We ran DFT-PBEsol on In4Ga4As4Bi3Sb in R3m and found that its V/N is 30 Å^3/atom.
As measured, CdSe (P63mc) has a volume of 28.05 Å³/atom (diffraction). We ran bond-order (force field) on zinc-blende CdSe and found that its V/N is 28 Å^3/atom.
When Ag8S3O in No. 216 is calculated with DFT-PBEsol, the V/N is 23 Å^3/atom.
When CsRbCl2 in P4/mmm is calculated with DFT-r2SCAN, the V/N is 40 Å^3/atom.
When Mg2GeSe4 in No. 5 is calculated with DFT-PBE, the V/N is 27 Å^3/atom.
We ran DFT-PBEsol on Co2PBr in P-6m2 and found that its V/N is 14 Å^3/atom.
We ran DFT-PBE on TaNbN2 in No. 7 and found that its V/N is 11 Å^3/atom.
As measured, Cs2SnCl6 (Fm-3m) has a volume of 30.97 Å³/atom (diffraction). When Cs2SnCl6 in No. 225 is calculated with DFT (LDA), the V/N is 28 Å^3/atom.
When BaCaTi2O6 in I-42m is calculated with DFT (LDA), the V/N is 12 Å^3/atom.
When CdZnSSe in Pmm2 is calculated with PET-OMat-S (machine-learned potential), the V/N is 25 Å^3/atom.
When TiMoN2 in No. 187 is calculated with DFT-PBEsol, the V/N is 9 Å^3/atom.
When Hf2TiNb2C2N3 in No. 44 is calculated with DFT-r2SCAN, the V/N is 11 Å^3/atom.